{"compound": "N₃Ta₂V", "space_group": "P-6, no. 174", "method": "PET-OMat-S (machine-learned potential)", "volume [Å³ per atom]": 10.8}
{"compound": "B2 AlRu", "method": "DFT (PBEsol)", "volume [Å³ per atom]": 13.2, "lab value": "volume = 13.39 Å³/atom (diffraction)"}
{"compound": "C₄NbSi₃", "space_group": "P3m1, no. 156", "method": "optB88-vdW", "volume [Å³ per atom]": 11.5}
{"compound": "Al₄AuPd", "space_group": "R-3m, no. 166", "system": "7.5 GPa", "method": "DFT (PBE)", "volume [Å³ per atom]": 17.0}
{"compound": "FeNi₂", "space_group": "Cmmm, no. 65", "method": "DFT-LDA", "volume [Å³ per atom]": 10.3}
{"compound": "L12 Fe₃Ga", "method": "MACE-MPA-0 (machine-learned potential)", "volume [Å³ per atom]": 12.3, "lab value": "volume = 12.67 Å³/atom (diffraction)"}
{"compound": "Co₂NbNi", "space_group": "Pmm2, no. 25", "method": "PET-OMat-S (machine-learned potential)", "volume [Å³ per atom]": 12.5}
{"compound": "zincblende GaN", "method": "DFT (PBE)", "volume [Å³ per atom]": 11.8, "lab value": "GaN (P63mc): volume = 11.52 Å³/atom (diffraction)"}
{"compound": "TiGeSiN4", "space_group": "Pm", "method": "PET-OMAD-S+D3(BJ) (machine-learned potential)", "volume [Å³ per atom]": 11.8}
{"compound": "Al₂O₆SrTi", "space_group": "R32, no. 155", "method": "PW91", "volume [Å³ per atom]": 10.4}
{"compound": "ordered Sn₀.₂₅Ge₀.₁₂₅Si₀.₆₂₅", "space_group": "Cmm2, no. 35", "method": "MACE-MPA-0 (machine-learned potential)", "volume [Å³ per atom]": 24.2}
{"compound": "cubic SrTiO3", "space_group": "Pm-3m", "system": "+1% uniaxial strain along [001]", "method": "r²SCAN+D3(BJ)", "volume [Å³ per atom]": 11.9, "lab value": "unstrained SrTiO3 (Pm-3m): volume = 11.85 Å³/atom (diffraction)"}
{"compound": "Mg4ZrTiO8", "space_group": "C2/m", "method": "rigid-ion Morse (force field)", "volume [Å³ per atom]": 11.5}
{"compound": "LuYIn2O6", "space_group": "Imm2", "method": "MACE-MPA-0 (machine-learned potential)", "volume [Å³ per atom]": 13.7}
{"compound": "Cr₂HfN₃", "space_group": "I4/mmm, no. 139", "method": "MACE-MPA-0 (machine-learned potential)", "volume [Å³ per atom]": 10.1}
{"compound": "Hg2SeS", "space_group": "P-4m2", "system": "-3.6% biaxial strain in the (100) plane", "method": "Stillinger-Weber (force field)", "volume [Å³ per atom]": 25.6}
{"compound": "Ag2InGaTe4", "space_group": "Ama2", "system": "-1% biaxial strain in the (001) plane", "method": "DFT (PBE)", "volume [Å³ per atom]": 33.4}
{"compound": "InAl4P5", "space_group": "R3m", "system": "-3% uniaxial strain along [0001]", "method": "SCAN", "volume [Å³ per atom]": 21.0}
{"compound": "AsNa₃", "space_group": "Fm-3m, no. 225", "method": "r2SCAN meta-GGA", "volume [Å³ per atom]": 22.2, "lab value": "AsNa3 (P63/mmc): volume = 25.17 Å³/atom (diffraction)"}
{"compound": "MgCd3MnO6", "space_group": "R-3c", "method": "PBE+U", "volume [Å³ per atom]": 12.9}
{"compound": "Ca₄CdLi₂Zn", "space_group": "R-3m, no. 166", "system": "biaxial ε_∥ = +3%, (0001) plane", "method": "DFT-LDA", "volume [Å³ per atom]": 26.1}
{"compound": "orthorhombic GeNi", "method": "DFT-LDA", "volume [Å³ per atom]": 12.8, "lab value": "volume = 13.40 Å³/atom (diffraction)"}
{"compound": "ReNBr", "space_group": "P-6m2", "method": "rVV10", "volume [Å³ per atom]": 14.9}
{"compound": "FeCoB2", "space_group": "I-4m2", "system": "-2.25% biaxial strain in the (001) plane", "method": "MACE-MPA-0 (machine-learned potential)", "volume [Å³ per atom]": 7.6}